{"formula": "Zr₂Co₂Al", "sg": "P4/mbm, No. 127", "xc": "r²SCAN", "average DOS within approximately ±0.4 eV of the Fermi level [states/eV per atom]": 0.932}
{"formula": "Hf₂NbGa (110)", "sg": "P4/mmm, No. 123", "case": "slab thickness = 7.3 Å", "xc": "r²SCAN", "average DOS within approximately ±0.2 eV of the Fermi level [states/eV per atom]": 1.050}
{"formula": "famatinite-type In₀.₂₅Ga₀.₇₅N (100)", "case": "slab thickness = 9.3 Å", "xc": "r2SCAN+rVV10", "calculated band-gap energy [eV]": 0.64, "lab value": "In0.25Ga0.75N (alloy, wurtzite, P63mc): band gap = 2.71 eV (film, spectroscopic ellipsometry)"}
{"formula": "Pd6ZnBi", "sg": "P4/mmm", "case": "Pb substituting for Bi, 1 in 4", "xc": "r²SCAN", "average DOS within approximately ±0.4 eV of the Fermi level [states/eV per atom]": 0.684}